Benchmark for tetragonal Sr2MgMoO6

### Band gap
| source | value | notes |
|---|---|---|
| DFT (PBE) | 2.22 eV | calculated |
| r2SCAN+rVV10 | 2.57 eV | calculated |
| r2SCAN meta-GGA | 2.57 eV | calculated |
| r2SCAN+U | 2.63 eV | calculated |
| DFT (PBEsol) | 2.24 eV | calculated |
| HSEsol | 3.56 eV | calculated |
| optB86b-vdW | 2.30 eV | calculated |
| AM05 | 2.28 eV | calculated |
| TPSS | 2.22 eV | calculated |
| r2SCAN+D3(BJ) | 2.58 eV | calculated |
| DFT-LDA | 2.10 eV | calculated |
| HSE12 | 4.07 eV | calculated |
| HSE06 hybrid DFT | 3.56 eV | calculated |
| GW (G0W0 from r2SCAN) | 4.03 eV | calculated |
| measured | 2.7 eV | powder, diffuse reflectance |

### Lattice constant c
| source | value | notes |
|---|---|---|
| DFT (PBE) | 8.033 Å | calculated |
| HSE06 hybrid DFT | 7.939 Å | calculated |
| DFT (PBEsol) | 7.949 Å | calculated |
| measured | 7.923 Å | 298 K, neutron powder diffraction |

### Lattice constant a
| source | value | notes |
|---|---|---|
| DFT (PBE) | 5.611 Å | calculated |
| DFT (PBEsol) | 5.539 Å | calculated |
| HSE06 hybrid DFT | 5.552 Å | calculated |
| measured | 5.571 Å | 298 K, neutron powder diffraction |